Simulation summary

Q: What does PBE give for the (110) surface of intermetallic IrPtCoAl3 (P4mm, tetragonal) (8.1 Å film)?
A: The work function is 4.93 eV.

Task: estimate the PBEsol result for an arsenic atom occupying a tin lattice site in intermetallic RuSn2 (I4/mcm, tetragonal) (25% As).
Answer: lattice constant a 6.210 Å, lattice constant c 5.692 Å, mean distance from the doped site to its 15 nearest neighbours 3.152 Å and change in volume per atom -4.609 %

Q: What does r²SCAN+D3(BJ) give for a nanosheet of In2GaSeS3 (P3m1, trigonal) (1 layer)?
A: The cleavage energy is 0.29 J/m².

Task: estimate the PBEsol result for a nitrogen atom occupying an oxygen lattice site (site 4 of 4) in magnesium zinc oxide (Mg3ZnO4) (Pmm2, orthorhombic) (1 in 16) (remark: doubtful: the moment doesn't fit the electron count, so bands are partly filled on this k-mesh).
Answer: net spin moment of the cell 0.515 μB and largest spin moment on one atom 0.167 μB

Task: estimate the PBEsol result for intermetallic Nb2WMo (Cmm2, orthorhombic).
Answer: density of states within about 0.2 eV of the Fermi level 0.650 states/eV per atom

Task: estimate the mBJ result for a sulfur atom occupying an oxygen lattice site in rock-salt ZnO (Fm-3m, cubic) (1 in 16).
Answer: theoretical widest gap near the Fermi level 2.570 eV and theoretical gap between filled and empty levels 2.570 eV
In experiments on undoped ZnO (phase not stated), the band gap is 3.37 eV (bulk literature value).

Task: estimate the revPBE result for a mercury atom occupying a gallium lattice site in scandium gallium oxide (ScGaO3) (R3c, rhombohedral) (1 in 8).
Answer: net spin moment of the cell 1 μB and largest spin moment on one atom 0.113 μB

Task: estimate the PBEsol result for HfNbCN (P-6m2, hexagonal).
Answer: lattice constant a 3.101 Å and lattice constant c 10.77 Å

Task: estimate the SCAN result for the (010) surface of Ge2SiC3 (Cm, monoclinic) (9.6 Å film) (remark: doubtful: it includes the strain energy of another functional's geometry).
Answer: surface energy 1.36 J/m²

Task: estimate the PBEsol result for the (001) surface of NaScSi2O6 (C2/c) (10.3 Å film).
Answer: surface energy 1.31 J/m²

Task: estimate the PBEsol result for GeSi3 (Pmma, orthorhombic).
Answer: theoretical widest gap near the Fermi level 0.341 eV and theoretical gap between filled and empty levels 0.341 eV

Q: What does PBE+D3(BJ) give for a sheet of NbW3S4Se4 (R3m) (1 layer)?
A: The density of states within about 0.2 eV of the Fermi level is 0.427 states/eV per atom.

Q: What does HSE06@PBE give for a nanosheet of cadmium chloride (CdCl2) (R-3m, rhombohedral) (3 layers)?
A: The electron affinity is 4.01 eV.

Q: What does PET-OMat-S (machine-learned potential) give for In4NP2As (R3m)?
A: The formation energy is -0.03 eV per atom.

Q: What does MACE-MPA-0+D3(BJ) (machine-learned potential) give for the (010) surface of Sn3SiGe2C6 (Cm, monoclinic) (5.1 Å film)?
A: The surface energy is 1.54 J/m².

Task: estimate the r2SCAN result for the (100) surface of magnesium tantalum niobium oxide (MgTaNbO6) (P-421m, tetragonal) (4.7 Å film).
Answer: theoretical smallest direct gap 3.597 eV

Task: estimate the PBEsol+D3(BJ) result for a sheet of As2Sb2SeTe2S3 (remark: doubtful).
Answer: ionization energy 5.14 eV

Task: estimate the PBE result for SnSi3 (P3m1).
Answer: highest zone-centre vibration of the computed cell 449.1 cm⁻¹ and energy of mixing from Si and Sn in the P63/mmc structure 142.8 meV/atom

Q: What does PBE give for BaCaGe2O6 (P4/mmm, tetragonal) (remark: doubtful: the gap is so narrow that the bands may be crossed or inverted)?
A: The theoretical band gap is 0.03 eV.

Q: What does PBEsol give for the (010) surface of Fe2Co (Fmmm) (7.9 Å film)?
A: The mean distance to the nearest neighbour is 2.389 Å, the distance between the film's outermost nuclei is 5.981 Å and the shortest distance between two atoms is 2.339 Å.

Task: estimate the HSE06@PBE result for the (010) surface of GaAl3PAs3 (Cm) (6.0 Å film).
Answer: ionization energy 5.77 eV

Q: What does HSE06@PBE give for a nanosheet of Ge2BiSb3Te8 (Pm, monoclinic) (1 layer)?
A: The theoretical band gap is 0.69 eV.

Q: What does PBE give for the (11-20) surface of intermetallic NiFe (P-6m2, hexagonal) (8.8 Å film)?
A: The mean distance to the nearest neighbour is 2.454 Å, the distance between the film's outermost nuclei is 7.475 Å and the shortest distance between two atoms is 2.437 Å.

Q: What does LDA give for a nanosheet of zinc chloride (ZnCl2) (R-3m, rhombohedral) (4 layers)?
A: The ionization energy is 7.97 eV.

Q: What does MACE-MPA-0 (machine-learned potential) give for the (110) surface of zinc-blende InN (5.4 Å film)?
A: The surface energy is 1.35 J/m².

Task: estimate the PBE result for the (110) surface of intermetallic MnFeNi (I4mm, tetragonal) (3.5 Å film) (remark: not the ground state).
Answer: work function 4.39 eV

Task: estimate the PBEsol result for the (010) surface of monoclinic HfO2 (10.3 Å film).
Answer: mean distance to the nearest neighbour 2.018 Å, distance between the film's outermost nuclei 9.310 Å and shortest distance between two atoms 1.904 Å

Task: estimate the r2SCAN result for a carbon atom occupying a boron lattice site (site 1 of 2) in GaB2As3 (P3m1, trigonal) (1 in 8) (remark: doubtful: the moment doesn't fit the electron count, so bands are partly filled on this k-mesh).
Answer: net spin moment of the cell 0.555 μB and largest spin moment on one atom 0.137 μB

Q: What does r2SCAN give for neutral bismuth on the arsenic site in BiInAsSb (R3m, rhombohedral) (28-atom cell)?
A: The density of states within about 0.4 eV of the Fermi level is 0.521 states/eV per atom.

Q: What does PET-MAD-S 1.6 (machine-learned potential) give for Sc substituting for La in rock-salt LaTe (Fm-3m) (1 in 16)?
A: The substitution energy is 1.41 eV.

Task: estimate the PBEsol result for karelianite (V2O3).
Answer: lattice constant a 4.775 Å and lattice constant c 14.23 Å
Measurements on V2O3 (R-3c) find a = 4.949 Å (corundum).

Task: estimate the PBE result for pyrite-type PtSb2 (Pa-3).
Answer: formation energy -0.46 eV per atom
Measurements on it find a formation enthalpy of -159.6 kJ/mol (powder, high-temperature direct synthesis calorimetry).